r²SCAN+rVV10 gives MoCo2 [Fd-3m] a net spin moment of 1.23 Bohr magnetons per atom. LDA predicts that 1T-CrTe2 has a net spin moment of 0.79 Bohr magnetons per atom. Experiment gives it a saturation moment per atom of 0.7 μB (magnetisation). PBEsol gives orthorhombic BeCdSeS [Pmm2, No. 25] a hole effective mass mh* harmonically averaged over directions of 0.339 m_e. LDA predicts that trigonal WMoSSe3 [P3m1, No. 156] (+2% equibiaxial strain in (0001), other strain components zero) has a calculated direct band gap of 1.238 eV. PBE gives tetragonal TiV4Si3 [I4/mcm, No. 140] a density of electronic states g(E) within roughly 0.4 eV on either side of the Fermi level of 0.851 states/eV per atom. SCAN gives Na3SbAs2Cl2 [Fmm2] (at 3 GPa) (remark: doubtful) a density of electronic states g(E) within roughly 0.2 eV on either side of the Fermi level of 0.297 states/eV per atom. vdW-DF2 predicts that cubic CsPbI3 [Pm-3m, No. 221] (cell parameters taken from CsPbBr3) has an isotropic shear modulus μ (Hill approximation) of 11.50 GPa, a Young's modulus (Voigt–Reuss–Hill average) of 31.28 GPa, a C11 of 83.95 GPa, a C12 of 13.90 GPa and a C44 of 4.19 GPa. PBEsol gives cubic SrCo2 [Fd-3m, No. 227] (cell parameters taken from SrRh2) an avg. NN distance rNN of 2.852 Å and an avg. NN distance at the Co site (6 neighbors) of 2.696 Å. HSE06 gives hexagonal AlN [P63/mmc, No. 194] (NiAs-type before relaxation) a calculated bandgap of 6.10 eV. Measurements on AlN (wurtzite, P63mc) find a band gap of 6.2 eV (300 K, direct). PBEsol gives HfZrS4 [C2/m] (C2/m order with 67% unlike pairs) (remark: doubtful: it includes the strain energy of another functional's geometry) a ΔE relative to the C2/m ordered structure (33% unlike pairs) of 0.145 meV/atom. CHGNet 0.3.0 (machine-learned potential) gives MnP-type NiSi [Pnma, No. 62] (+2.4% strain applied along the [001] axis) (remark: doubtful: it relaxed to a cell whose proportions differ from the given one's by over 8%; without LO-TO splitting) a highest Γ-point phonon frequency of 268 cm-1. Measurements on NiSi (Pnma) find a highest zone-centre phonon of 398 cm⁻¹ (film, Raman scattering at room temperature). r2SCAN gives Hf3ZrC3As [Pmmm] a density of electronic states g(E) within roughly 0.2 eV on either side of the Fermi level of 0.206 states/eV per atom. optB88-vdW gives cubic SiSn [F-43m, No. 216] a calculated bandgap of 0.38 eV. GLLB-SC predicts that ZrTi2GeO8 [P2] (+1.5% uniaxial strain along [010]) has an electron effective mass m* of 1.62 m_e. WC gives tetragonal TiNbN2 [P4/mmm, No. 123] an atomic volume of 10.1 Å3/atom. r2SCAN gives monoclinic Zn6GaAl3O12 [Cm, No. 8] ((001) biaxial strain, ε = -1%) an electron effective mass m* of 0.29 m_e. PET-OMAD-S (machine-learned potential) gives Cu6TaNbS8 [P-42m] (remark: without LO-TO splitting) a highest Γ-point phonon frequency of 427 cm-1. SevenNet-0 (machine-learned potential) gives orthorhombic HfSO5 [Pnma, No. 62] an isotropic shear modulus μ (Hill approximation) of 38.16 GPa and a Young's modulus (Voigt–Reuss–Hill average) of 103.0 GPa. PBE predicts that tetragonal Ba2ZrTiO6 [P4/mmm, No. 123] has an atomic volume of 14.1 Å3/atom. PBEsol gives NaCl-type CsH a bulk modulus K of 10 GPa. When CsH (Fm-3m) is measured, the bulk modulus is 8 GPa (powder, high-pressure X-ray diffraction). optB88-vdW predicts that monoclinic TaMo3S5Se3 [Pm, No. 6] (under uniaxial strain of +1.5% in the [001] direction, other dimensions fixed) has a density of electronic states g(E) within roughly 0.4 eV on either side of the Fermi level of 0.229 states/eV per atom, a strain energy of 0.630 meV/atom and a longitudinal stress in uniaxial tension (+) or compression (−) of 0.670 GPa. PBEsol gives TlGaBi2 [P4/mmm] (+1.6% uniaxial strain along [100]) a density of electronic states g(E) within roughly 0.2 eV on either side of the Fermi level of 0.457 states/eV per atom and a longitudinal stress in uniaxial tension (+) or compression (−) of -0.172 GPa. r2SCAN predicts that trigonal ZrOS [P3m1, No. 156] has a hole effective mass mh* harmonically averaged over directions of 0.511 m_e. PBE gives Cd2SiO4 [I4/mmm] (on the lattice of Ca2SiO4) (remark: without LO-TO splitting) a highest Γ-point phonon frequency of 688 cm-1. LDA gives ZrNbFe2 [Amm2] a density of electronic states g(E) within roughly 0.2 eV on either side of the Fermi level of 1.185 states/eV per atom and a Fermi-surface average of vF of 2.282 10⁵ m/s. PBEsol gives hexagonal SnMoS4 [P-6m2, No. 187] ((0001) biaxial strain, ε = +0.75%) (remark: doubtful: the gap is so narrow that the bands may be crossed or inverted) a calculated bandgap of 0.03 eV. EAM (force field) gives tetragonal Fe2Co2Pd3 [I4mm, No. 107] a softest optical mode frequency at q = 0 (negative if unstable) of 78.45 cm-1. r²SCAN+rVV10 predicts that monoclinic PbGe3Se4 [Pm, No. 6] has a unit-cell parameter a of 4.531 Å, a lattice parameter b of 3.918 Å, a cell length c of 11.21 Å, a density ρ of 6.184 g cm⁻³, an avg. NN distance rNN of 2.585 Å and a conventional-cell β of 90.04 degrees. AM05 gives rhombohedral CaTiO3 [R3m, No. 160] an atomic volume of 11.5 Å3/atom. In the lab, CaTiO3 (Pnma) shows a volume of 11.17 Å³/atom (298 K, diffraction). PBEsol gives hexagonal SiGe [P63/mmc, No. 194] an atomic volume of 17.7 Å3/atom. PBEsol gives orthorhombic B4NP2As [Amm2, No. 38] (at a pressure of 12 GPa) an atomic volume of 10.0 Å3/atom. r2SCAN predicts that orthorhombic TlBiCr2O6 [Pmm2, No. 25] has a density of electronic states g(E) within roughly 0.2 eV on either side of the Fermi level of 0.338 states/eV per atom, a spin polarization ratio near the Fermi energy of 100 % and a maximum local spin moment of 2.165 μB.